Formula; Symmetry; Case; Functional; Result; observed
γ-MoC; P-6m2; -; PBE; "lattice constant a 2.914 Å; lattice constant c 2.822 Å; density 8.640 g/cm³; mean distance to the nearest neighbour 2.196 Å; mean distance from Mo to its 6 nearest neighbours 2.196 Å"; a = 2.896 Å (γ, hexagonal), density 8.7 g/cm³ (γ, hexagonal)
Na3AgO2; Ibam; -; r2SCAN; "lattice constant a 5.432 Å; lattice constant b 10.84 Å; lattice constant c 5.882 Å"; a = 5.46, b = 10.9, c = 5.92 Å (diffraction, on the paper's own axes)
hafnium titanium carbide (Hf3TiC4); #65; Mn atom occupying a Ti lattice site, substitution level 1/4; PBEsol; "lattice constant a 6.400 Å; lattice constant b 9.052 Å; lattice constant c 3.209 Å; mean distance from the doped site to its 6 nearest neighbours 2.210 Å; change in volume per atom -0.651 %"; -
Ta2W2Ge3Si5; Pm; -; r2SCAN; "lattice constant a 4.663 Å; lattice constant b 4.642 Å; lattice constant c 8.062 Å; β of the conventional cell 90.19 °"; -
GaAlN2; Pmn21; P substituting for N (next to 3 Al and 1 Ga), 1 in 16; PBEsol; "lattice constant a 3.191 Å; lattice constant b 5.513 Å; lattice constant c 5.174 Å; mean distance from the doped site to its 4 nearest neighbours 2.228 Å; change in volume per atom 4.293 %"; -
strontium palladium germanide (SrPd2Ge2); #69; -; r2SCAN; "lattice constant a 6.211 Å; lattice constant b 6.220 Å; lattice constant c 10.31 Å; density 7.433 g/cm³; mean distance to the nearest neighbour 2.696 Å; mean distance from Pd to its 4 nearest neighbours 2.525 Å"; -
Ge3Si; #160; -; PBEsol; "lattice constant a 3.974 Å; lattice constant c 19.46 Å"; -
Tl2SbBi; P4/mmm; -; PBEsol; "lattice constant a 4.666 Å; lattice constant c 5.371 Å"; -
WMoS2Se2; #156; Nb atom occupying a W lattice site, substitution level 1/4; PBE+D3(BJ); "lattice constant a 3.245 Å; lattice constant c 12.23 Å; mean distance from the doped site to its 6 nearest neighbours 2.498 Å; change in volume per atom -0.649 %"; -
Si2GeSn; P-4m2; As substituting for Ge, 1 in 8; PBEsol; "lattice constant a 4.099 Å; lattice constant c 5.762 Å; mean distance from the doped site to its 4 nearest neighbours 2.476 Å; change in volume per atom 0.503 %"; -
cadmium tin sulfide (CdSnS3); #155; -; PBEsol; "lattice constant a 6.598 Å; lattice constant c 17.50 Å"; -
Sn3GeO8; Immm; Ta substituting for Sn (site 2 of 2), 1 in 6; PBE; "lattice constant a 6.346 Å; lattice constant b 6.733 Å; lattice constant c 6.753 Å; mean distance from the doped site to its 6 nearest neighbours 2.014 Å; change in volume per atom 1.034 %"; -
gallium aluminum phosphide (Ga5AlP6); #156; -; PBE; "lattice constant a 3.884 Å; lattice constant c 19.18 Å"; -
cadmium mercury telluride (CdHgTe2); #8; Zn atom occupying a Cd lattice site (site 3 of 3), substitution level 1/9; PBEsol; "lattice constant a 15.20 Å; lattice constant b 4.580 Å; lattice constant c 12.96 Å; mean distance from the doped site to its 4 nearest neighbours 2.656 Å; change in volume per atom -1.121 %"; -
CdH2O2; -; F atom occupying an O lattice site in a sheet, substitution level 1/14; r2SCAN; "lattice constant a 3.542 Å; height between the outermost atoms 4.564 Å; mean distance from the doped site to its nearest neighbour 0.949 Å; change in area per atom 1.205 %"; -
titanium vanadium oxide (Ti3VO8); #6; Cl atom occupying an O lattice site (site 3 of 8), substitution level 1/16; PBE; "lattice constant a 6.004 Å; lattice constant b 3.774 Å; lattice constant c 8.932 Å; mean distance from the doped site to its 2 nearest neighbours 2.415 Å; change in volume per atom 0.491 %"; -
copper oxide (CuO); #131; -; PBE; "lattice constant a 2.945 Å; lattice constant c 5.159 Å; density 5.902 g/cm³; mean distance to the nearest neighbour 1.958 Å; shortest distance between two atoms 1.958 Å"; CuO (monoclinic, C2/c): density 6.4 g/cm³ (298 K)
GeSi9; #8; -; PBEsol; "lattice constant a 12.81 Å; lattice constant b 3.868 Å; lattice constant c 9.457 Å"; -
clausthalite (PbSe); -; -; PBE; "lattice constant a 6.212 Å; density 7.929 g/cm³; mean distance to the nearest neighbour 3.106 Å; mean distance from Se to its 6 nearest neighbours 3.106 Å"; a = 6.117 Å (cubic), density 8.274 g/cm³ (NaCl type, 300 K)
hexagonal La2O3; #164; P atom occupying an O lattice site (4-fold site), 11.1% P substitution; PBE; "lattice constant a 4.165 Å; lattice constant c 6.255 Å; mean distance from the doped site to its 4 nearest neighbours 2.870 Å; change in volume per atom 12.92 %"; -
GaAlAsSb; #156; Zn atom occupying a Ga lattice site (site 1 of 4), substitution level 1/12; PBEsol; "lattice constant a 4.146 Å; lattice constant c 27.56 Å; mean distance from the doped site to its 4 nearest neighbours 2.534 Å; change in volume per atom -0.374 %"; -
delafossite CuRhO2; #166; Pd atom occupying a Rh lattice site, substitution level 1/7; PBEsol; "lattice constant a 3.082 Å; lattice constant c 16.98 Å; mean distance from the doped site to its 6 nearest neighbours 2.094 Å; change in volume per atom 0.884 %"; -
Mg2Pb2SSe3; P1; -; r2SCAN; "lattice constant a 4.044 Å; lattice constant b 7.053 Å; lattice constant c 14.70 Å"; -
cadmium zinc oxide (CdZn5O6); #156; -; LDA; "lattice constant a 3.223 Å; lattice constant c 15.92 Å; density 6.207 g/cm³; mean distance to the nearest neighbour 1.953 Å; mean distance from O to its 4 nearest neighbours 1.983 Å"; -